Calculated properties

## SrTiO<sub>3</sub> [R3m]
PET-OMat-S (machine-learned potential) results
cell volume per atom: 12 Å³ per atom
experimental value: SrTiO3 (Pm-3m): volume = 11.85 Å³/atom (diffraction)

## Y2CdSe4 [P3m1]
SevenNet-0 (machine-learned potential) results
cell volume per atom: 35 Å³ per atom

## TcN [Pm-3m]
LAK results
cell volume per atom: 11 Å³ per atom

## In<sub>4</sub>Se<sub>3</sub>S [P-6m2]
PBE+D3(BJ) results
cell volume per atom: 28 Å³ per atom

## W<sub>3</sub>MoS<sub>8</sub> [Imm2], uniaxial strain ε = +1% along [100]
PBE+D3(BJ) results
cell volume per atom: 17 Å³ per atom

## cubic BaF<sub>2</sub> [Fm-3m]
DFT (PBEsol) results
cell volume per atom: 20 Å³ per atom
experimental value: volume = 19.86 Å³/atom (diffraction)

## Al<sub>3</sub>GaN<sub>4</sub> [Pm-3m], biaxial ε<sub>∥</sub> = +0.75%, (001) plane
DFT (PBE) results
cell volume per atom: 9 Å³ per atom

## Ba2CoMoO6 [Fm-3m]
SevenNet-l3i5 (machine-learned potential) results
cell volume per atom: 14 Å³ per atom
experimental value: volume = 13.22 Å³/atom (diffraction)

## Ag<sub>2</sub>SrTa<sub>2</sub>Te<sub>7</sub> [I4/mmm]
DFT (PBEsol) results
cell volume per atom: 29 Å³ per atom

## AlGaP<sub>2</sub> [P-4m2], biaxial ε<sub>∥</sub> = -2%, (001) plane
DFT (PBEsol) results
cell volume per atom: 20 Å³ per atom

## WMo3 [Pmma], +2.4% uniaxial strain along [001]
EAM (force field) results
cell volume per atom: 16 Å³ per atom

## MgAgAs-type LuAuSn
MACE-MPA-0 (machine-learned potential) results
cell volume per atom: 24 Å³ per atom
experimental value: volume = 23.58 Å³/atom (diffraction)

## TiTaRuCu [F-43m]
PET-OMAD-S (machine-learned potential) results
cell volume per atom: 15 Å³ per atom

## Fe<sub>6</sub>PtGe [P4/mmm], uniaxial strain ε = -2.4% along [001]
SevenNet-l3i5 (machine-learned potential) results
remark: doubtful: it relaxed to a cell whose proportions differ from the given one's by over 8%
cell volume per atom: 13 Å³ per atom

## WSiC<sub>2</sub> [P6<sub>3</sub>mc], biaxial ε<sub>∥</sub> = -1%, (11-20) plane
PET-OMat-S (machine-learned potential) results
cell volume per atom: 12 Å³ per atom

## Ga<sub>2</sub>AlP<sub>3</sub> [P3m1], uniaxial strain ε = -2% along [0001]
PET-OMAD-S (machine-learned potential) results
cell volume per atom: 20 Å³ per atom

## HfZrTi2O8 [Amm2]
MACE-MPA-0 (machine-learned potential) results
cell volume per atom: 11 Å³ per atom

## CsLaVO<sub>4</sub> [P4/nmm]
PBE+U results
cell volume per atom: 16 Å³ per atom

## Na<sub>3</sub>BiCo<sub>2</sub>O<sub>6</sub> [C2/m]
PBE+U results
cell volume per atom: 12 Å³ per atom

## NbTi<sub>3</sub>Si<sub>2</sub>Ge<sub>2</sub> [Pmmm], uniaxial strain ε = +2% along [001]
DFT (PBEsol) results
cell volume per atom: 15 Å³ per atom

## LiCrTe<sub>2</sub> [P-3m1]
vdW-DF-cx results
cell volume per atom: 22 Å³ per atom

## Bi2WO6 [Aea2], -1.6% uniaxial strain along [001]
DFT (PBEsol) results
cell volume per atom: 14 Å³ per atom
experimental value: unstrained Bi2WO6 (Pca21): volume = 13.53 Å³/atom (296 K, diffraction)

## AlB<sub>5</sub>N<sub>6</sub> [P-62m], at 0.5 GPa
GFN1-xTB (tight binding) results
cell volume per atom: 10 Å³ per atom

## hexagonal Rb<sub>3</sub>Bi
PET-MAD-S 1.6 (machine-learned potential) results
cell volume per atom: 49 Å³ per atom

## Bi<sub>2</sub>Te<sub>3</sub> [R-3m]
PBE+D3 results
cell volume per atom: 35 Å³ per atom
experimental value: volume = 33.87 Å³/atom (diffraction)

## La<sub>3</sub>Co<sub>2</sub> [R-3]
r2SCAN meta-GGA results
cell volume per atom: 25 Å³ per atom

## Mo [P6<sub>3</sub>/mmc]
r2SCAN meta-GGA results
cell volume per atom: 16 Å³ per atom
experimental value: Mo (Im-3m): volume = 15.58 Å³/atom (diffraction)

## Ga<sub>3</sub>AlO<sub>6</sub> [Cm], biaxial ε<sub>∥</sub> = +1.6%, (001) plane
PET-OMat-S (machine-learned potential) results
cell volume per atom: 11 Å³ per atom

## hcp Tc [P63/mmc], +2.4% uniaxial strain along [1-100]
DFT (PBEsol) results
cell volume per atom: 14 Å³ per atom
experimental value: unstrained Tc (P63/mmc): volume = 14.30 Å³/atom (diffraction)

## SnSi<sub>9</sub> [I-4m2]
PET-MAD-S 1.6 (machine-learned potential) results
cell volume per atom: 21 Å³ per atom

## TaRu3 [P63/mmc]
DFT (PBE) results
cell volume per atom: 15 Å³ per atom

## In<sub>2</sub>GaAlP<sub>2</sub>As<sub>2</sub> [Pm]
DFT (PBE) results
cell volume per atom: 25 Å³ per atom